DFT results

When 2H-Si (under biaxial strain of +1% in the (0001) plane) is calculated with r2SCAN, the volume is 20.5 Å³/atom. As measured, unstrained Si (Fd-3m) has a volume of 20.02 Å³/atom (diffraction).

When NiCuSn in P3m1 is calculated with PET-OMat-S (machine-learned potential), the volume is 16.0 Å³/atom.

When AlB2-type LuB2 is calculated with PET-OMAD-S (machine-learned potential), the volume is 10.9 Å³/atom. Experiment gives LuB2 (P6/mmm) a volume of 11.26 Å³/atom (diffraction).

When RhO2 in P42/mnm is calculated with MACE-MPA-0 (machine-learned potential), the volume is 10.9 Å³/atom.

We ran PBEsol on B2 PdCu in Pm-3m and found that its volume is 13.0 Å³/atom. Measurements on PdCu (Pm-3m) find a volume of 13.34 Å³/atom (diffraction).

When Sn3PbO8 (tin lead oxide) in Immm is calculated with PET-OMAD-S (machine-learned potential), the volume is 12.7 Å³/atom.

When Ga4PN3 in P-43m is calculated with PET-MAD-S 1.6 (machine-learned potential), the volume is 13.4 Å³/atom.

When ilmenite-type MgSnO3 in R-3 is calculated with rigid-ion Morse (force field), the volume is 11.5 Å³/atom.

We ran PET-MAD-S 1.6 (machine-learned potential) on bcc In and found that its volume is 26.4 Å³/atom. Experimentally, In (I4/mmm) has a volume of 26.02 Å³/atom (diffraction).

When GaAl2N3 (gallium aluminum nitride) in P-3m1 is calculated with PET-MAD-S 1.6 (machine-learned potential), the volume is 8.6 Å³/atom.

When zhangpeishanite (BaFCl) (at a pressure of 6 GPa) is calculated with PET-OMAD-S (machine-learned potential), the volume is 20.5 Å³/atom. Measurements on BaFCl (P4/nmm) at ambient pressure find a volume of 23.25 Å³/atom (diffraction).

We ran PET-MAD-S 1.6 (machine-learned potential) on fluorite-type LuH2 (under biaxial strain of +1.5% in the (001) plane) and found that its volume is 10.5 Å³/atom. Experimentally, unstrained LuH2 (Fm-3m) has a volume of 10.62 Å³/atom (diffraction).

When CaAl2Ga2 in P-3m1 is calculated with r2SCAN, the volume is 22.4 Å³/atom. When CaAl2Ga2 (I4/mmm) is measured, the volume is 20.16 Å³/atom (diffraction).

We ran PBEsol on ordered Cd0.75Hg0.25Se in P-43m and found that its volume is 28.4 Å³/atom.

When cubic BAs in F-43m (under uniaxial strain of -1.5% in the [110] direction) is calculated with PET-MAD-S 1.6 (machine-learned potential), the volume is 13.5 Å³/atom. When unstrained BAs (F-43m) is measured, the volume is 13.63 Å³/atom (diffraction).

When Au5Sn in R32 is calculated with PBEsol, the volume is 17.9 Å³/atom. Experiment gives Au5Sn (R32) a volume of 17.88 Å³/atom (diffraction).

When RbLaO2 in R-3m (at 5 GPa) is calculated with LDA, the volume is 17.8 Å³/atom. Measurements on RbLaO2 (R-3m) at ambient pressure find a volume of 19.82 Å³/atom (diffraction).

We ran MACE-MPA-0 (machine-learned potential) on GaBAsSb in R3m and found that its volume is 21.0 Å³/atom.

We ran PET-OMat-S (machine-learned potential) on InAl2Sb3 (indium aluminum antimonide) in P3m1 and found that its volume is 32.2 Å³/atom.

When Pt in Fm-3m is calculated with r2SCAN, the volume is 15.3 Å³/atom. As measured, it has a volume of 15.09 Å³/atom (diffraction).

When zincblende ZnS is calculated with PBEsol, the volume is 19.2 Å³/atom. Experimentally, it has a volume of 19.78 Å³/atom (diffraction).

We ran PET-OMat-S (machine-learned potential) on PtCoO2 in R-3m and found that its volume is 10.5 Å³/atom.

We ran PBEsol+D3(BJ) on GaAl2P3 (gallium aluminum phosphide) in I-4m2 and found that its volume is 20.1 Å³/atom.

We ran LDA on VCr3 intermetallic in Fm-3m and found that its volume is 11.2 Å³/atom.

When ordered Cd0.5Zn0.5 in Fd-3m is calculated with PET-MAD-S 1.6 (machine-learned potential), the volume is 18.2 Å³/atom.

When Ag3Sn intermetallic in Pm-3m is calculated with PBEsol, the volume is 18.2 Å³/atom. Experiment gives Ag3Sn (Pmmn) a volume of 18.49 Å³/atom (diffraction).

When Ruddlesden-Popper Sr2TiO4 in I4/mmm (at a pressure of 8 GPa) is calculated with PET-OMAD-S (machine-learned potential), the volume is 12.7 Å³/atom. When Sr2TiO4 (I4/mmm) at ambient pressure is measured, the volume is 13.58 Å³/atom (diffraction).

We ran PBEsol on CrC2 (chromium carbide) in P6_222 and found that its volume is 7.0 Å³/atom.

We ran PBEsol on CuAu-type In0.5Ga0.5P and found that its volume is 22.6 Å³/atom.

We ran r2SCAN on loellingite FeAs2 (under uniaxial strain of -3% in the [100] direction) and found that its volume is 14.8 Å³/atom. When unstrained FeAs2 (Pnnm) is measured, the volume is 15.24 Å³/atom (diffraction).

We ran PET-OMat-S (machine-learned potential) on fcc NbH2 (under uniaxial strain of +2.4% in the [001] direction) and found that its volume is 8.1 Å³/atom. Experiment gives unstrained NbH2 (Fm-3m) a volume of 7.92 Å³/atom (diffraction).

When rocksalt RbI (at a pressure of 2 GPa) is calculated with PBE, the volume is 45.6 Å³/atom. Experimentally, RbI (Fm-3m) at ambient pressure has a volume of 49.21 Å³/atom (diffraction).